We ran LDA on MnCo6Pt in P4/mmm (+1.5% biaxial strain in the (100) plane) and found that its largest spin moment on one atom is 1.335 μB. When SnSi4C5 in P3m1 (-2% uniaxial strain along [0001]) is calculated with PBEsol, the mean transverse strain is 0.262 %. When Ag (silver) is calculated with LDA, the volume is 16 Å³/atom. Measurements on it find a volume of 17.05 Å³/atom (293 K, diffraction). When Bi$_2$SnSr in I4/mmm, No. 139 (+0.8% uniaxial strain along [110]) is calculated with PBEsol, the volume is 30 Å³/atom.